First-principles data

B3 CaO by HSE06 hybrid DFT => volume 17.7 Å³/atom [measured: CaO (Fm-3m): volume = 13.92 Å³/atom (298 K, diffraction)]
Pt5B2 in C2/c by r²SCAN+rVV10 => volume 13.3 Å³/atom
Ag2HgSnSe3S in Cm by HSE06+D3 => volume 26.0 Å³/atom
Ba2ZnO3 in C2/c by r2SCAN meta-GGA => volume 17.4 Å³/atom [measured: volume = 17.36 Å³/atom (diffraction)]
Ag40Au15Al in P1 by DFT (PBEsol) => volume 16.7 Å³/atom
KInSb in P63/mmc, without spin polarization by r²SCAN+rVV10 => volume 36.0 Å³/atom
Mg32Pt16AlSn15 in Fmm2 by r2SCAN meta-GGA => volume 19.4 Å³/atom
hcp Co in P63/mmc, without spin polarization by r²SCAN+rVV10 => volume 9.9 Å³/atom [measured: Co (P63/mmc): volume = 11.08 Å³/atom (diffraction)]
CoPdSi in P4/nmm by r2SCAN meta-GGA => volume 12.5 Å³/atom
Zr4ZnGa10Al in Pmm2 by r²SCAN+rVV10 => volume 16.8 Å³/atom
Al42C18N18S in P31m, without spin polarization by r2SCAN meta-GGA => volume 11.2 Å³/atom
Er5In2Sb2 in Cmce by r²SCAN+rVV10 => volume 27.1 Å³/atom